DFT results

1. Mg2ZnO3 [P-6m2]: GGA-PBEsol volume 11.3 Å³/atom
2. InN (indium nitride): GFN1-xTB (tight binding) volume 17.4 Å³/atom [expt.: volume = 15.39 Å³/atom (diffraction)]
3. alpha-silicon nitride, -2.25% biaxial strain in the (0001) plane, other dimensions held: GFN1-xTB (tight binding) (remark: doubtful) hole mass (harmonic mean over directions) 2.550 m_e
4. CV2 [P-3m1]: r²SCAN lowest optical phonon at the zone centre (negative if imaginary) 218.3 cm⁻¹
5. Sn2SeTe [R-3m]: GGA-PBEsol volume 28.6 Å³/atom
6. rock-salt HfC [Fm-3m]: LDA (VWN) density of states within about 0.2 eV of the Fermi level 0.147 states/eV per atom
7. CdZn4SSe4 [Imm2], +2.4% shear strain between [001] and [100]: r²SCAN hole mass (harmonic mean over directions) 0.309 m_e, energy relative to the unstrained cell 1.520 meV/atom, shear stress 0.881 GPa
8. Ti3Co3GeSi2 [P-6]: GGA-PBE (remark: doubtful: it includes the strain energy of another functional's geometry) formation energy -0.68 eV/atom
9. In2GaAl3P6 [P3m1]: LDA hole mass (harmonic mean over directions) 0.294 m_e
10. Rb3Mg2NiF9 [P6_3/mmc]: PBE+U formation energy -3.23 eV/atom
11. CsLi3S2 [P-3m1]: r²SCAN+SOC hole mass (harmonic mean over directions) 2.701 m_e
12. D019 Zr3Al: LDA (remark: doubtful: it includes the strain energy of another functional's geometry) formation energy -0.29 eV/atom
13. Lu2ScAlO6 [P-6m2]: LDA volume 11.7 Å³/atom
14. MgLi2 [Fd-3m], +2% biaxial strain in the (001) plane, other dimensions held: LDA (remark: without LO-TO splitting) highest zone-center phonon 525 cm-1
15. SiGe [Pmm2], +1.5% biaxial strain in the (001) plane: GFN1-xTB (tight binding) (remark: doubtful: the gap is so narrow that the bands may be inverted) hole mass (harmonic mean over directions) 0.165 m_e
16. Pt2S2SeTe [P3m1]: r²SCAN density of states within about 0.2 eV of the Fermi level 0.585 states/eV per atom